Experiment gives unstrained Li3TaO4 (C2/c) a volume of 9.43 Å³/atom (293 K, diffraction). GGA-PBEsol gives Li₃TaO₄ (C2/m, no. 12) ((001) biaxial strain, ε = -1%) a volume of 9 Å³/atom.
When unstrained LaNbO4 (C2/c) is measured, the volume is 13.95 Å³/atom (diffraction). SevenNet-0 (machine-learned potential) predicts that fergusonite LaNbO4 (C2/c) (-0.8% uniaxial strain along [001]) has a volume of 15 Å³/atom.
MS0 predicts that TaMn₄Ru (F-43m, no. 216) has a volume of 12 Å³/atom.
r²SCAN gives Ba₂RuRhSn₂ (P-4m2, no. 115) a computed band gap of 0.0 eV.
r²SCAN gives MgCd4Se2Te3 (R3m) (at 4 GPa) (remark: without LO-TO splitting) a highest zone-center phonon frequency of 303 cm-1.
GGA-PBEsol gives CsRbH₂S₂ (Pm, no. 6) (under biaxial strain of +1.5% in the (100) plane, other dimensions fixed) (remark: doubtful: the differences between the cells may be largely numerical noise or rounding; without LO-TO splitting) a highest zone-center phonon frequency of 2569 cm-1.
r²SCAN predicts that In₃GaAlP₅ (Cm, no. 8) has a shortest distance from P to its first shell of neighbours of 2.360 Å and a longest distance from P to its first shell of neighbours of 2.570 Å.
r²SCAN gives PtPd₂ (Cmcm, no. 63) (remark: without LO-TO splitting) a highest zone-center phonon frequency of 214 cm-1.
r²SCAN predicts that MgBeSn2As4 (I-4) has a volume of 25 Å³/atom.
GGA-PBEsol gives MgCdHg3Te5 (R3m) a formation energy of -0.3 eV/atom.
SG4 gives Zn2SSe (P3m1) a volume of 21 Å³/atom.
HSE gives KSmSe₂ (R-3m, no. 166) (under 0.5 GPa) a density of states within about 0.2 eV of the Fermi level of 0.736 states/eV per atom, a spin polarisation near the Fermi level of 98.91 % and a largest spin moment on one atom of 5.392 μB.